First-principles data

revPBE+D3 run on antifluorite sodium sulfide, (110) surface, 9.3 Å thick layer finished: conduction band minimum below the vacuum level = 2.05 eV
PBEsol run on rhombohedral ordered InP0.25As0.25Sb0.5 in R3m, rhombohedral, neutral point defect P_{As}, cell size N_atoms = 32 (remark: doubtful) finished: electronic density of states near the Fermi level (within about 0.4 eV) = 0.071 states/eV per atom
PBE run on Mg2ZnCdSn4O12 in Pm (remark: doubtful: the cell and its end members may not have kept one structure) finished: formation energy referenced to the Pmc21 phases of MgZnSn2O6 and MgCdSn2O6 = 2.283 meV atom⁻¹
LDA run on trigonal ordered CsHf0.5Ti0.5Br3 in P-3m1, trigonal finished: magnetization M = 0.16 μB/atom
PBE+D4 run on wurtzite GaN in P63mc, (10-10) surface, 8.4 Å film (remark: doubtful: it includes the strain energy of another functional's geometry) finished: γ_surf = 2.00 J m-2
PBEsol run on Hf2Zr2AuCu in C2/m, (100) surface, 16.9 Å film finished: average nearest-neighbor distance = 2.829 angstrom, geometric slab thickness excluding atomic radii = 14.93 angstrom, shortest interatomic distance = 2.751 angstrom
PBE+D3(BJ) run on triclinic ordered Sb2S2.5Se0.5 in P1, triclinic, point defect Sn_{Sb} (site 2 of 4), substitution level 1/12 finished: substitution energy = -0.19 eV
optB88-vdW run on monoclinic Ge2Ni2Pd4Sn in Pm, monoclinic finished: volume = 15.3 A^3/atom
LDA run on trigonal MoS3TeTi in P3m1, trigonal, point defect Sb_{S} (site 1 of 3), 16.7% Sb doping (remark: doubtful) finished: electronic density of states near the Fermi level (within about 0.4 eV) = 0.673 states/eV per atom
PBEsol run on cubic Al2LiNi in Fm-3m, cubic, (110) surface, 6.2 Å thick layer finished: electronic density of states near the Fermi level (within about 0.2 eV) = 0.419 states/eV per atom
PBE run on rhombohedral GaInO3 in R3c, rhombohedral finished: crystallographic density D_x = 6.705 g cm⁻³, average nearest-neighbor distance = 2.001 angstrom, lattice parameter a = 5.330 angstrom, length of lattice vector c = 14.04 angstrom, In–neighbour distance averaged over the 6 closest atoms = 2.206 angstrom, Ga–neighbour distance averaged over the 6 closest atoms = 2.057 angstrom
PBE run on tetragonal CaCuF4 in I4/mcm, tetragonal, neutral point defect V_{F}, cell size N_atoms = 24 finished: net μ_spin per cell = 3 μB, largest single-site spin moment (m_max) = 0.655 μB
PBE run on rhombohedral ordered InP0.5Sb0.5 in R3m, rhombohedral, (11-20) surface, 8.8 Å thick layer finished: IP = 4.83 eV
PET-OMAD-S (machine-learned potential) run on trigonal ordered HfS0.5SeTe0.5 in P3m1, trigonal, point defect Cl_{S}, 1 in every 4, with +1.2% equibiaxial strain parallel to (0001) in the ordered crystal's frame (remark: doubtful: it includes the strain energy of another functional's geometry) finished: substitution energy = 0.04 eV
revPBE+D3(BJ) run on rhombohedral cadmium chloride in R-3m, rhombohedral, atomically thin sheet, layer count 1 finished: calculated energy gap = 4.07 eV; vs measured: bulk CdCl2 (R-3m): band gap 6.4 eV (single crystal, near-normal-incidence reflectance)
HSE06@PBE run on rhombohedral ordered Al0.5InGa0.5O3 in R3, rhombohedral finished: calculated energy gap = 3.47 eV
PBEsol run on trigonal CHf2N2Zr in P-3m1, trigonal (remark: doubtful: it includes the strain energy of another functional's geometry) finished: heat of formation = -1.83 eV atom⁻¹
PBEsol run on Fe3Ge in Pm-3m, (111) surface, 6.2 Å film finished: electron work function = 4.84 eV
LDA run on Ag2SiTeO6 in R3 finished: calculated largest energy gap near the Fermi level = 0.484 eV, calculated HOMO-LUMO gap = 0.461 eV
TPSS run on tetragonal Cd2S2SeZn in I-4m2, tetragonal, (100) surface, 4.1 Å thick layer finished: calculated minimum vertical band gap = 2.164 eV
PBEsol+D3 run on α-tin in Fd-3m, cubic, (001) surface, film thickness: 9.8 Å, termination: H finished: conduction band minimum below the vacuum level = 4.17 eV
PET-OMat-S (machine-learned potential) run on hexagonal FeLiN in P6_3mc, hexagonal finished: volume = 10.7 A^3/atom
r2SCAN run on monoclinic ordered Na2NiAl0.5Ga0.5F7 in C2/m, monoclinic (remark: not the ground state) finished: volume = 11.9 A^3/atom
PET-OMAD-S (machine-learned potential) run on trigonal CGe3 in P3m1, trigonal, (11-20) surface, 3.6 Å thick layer finished: γ_surf = 0.51 J m-2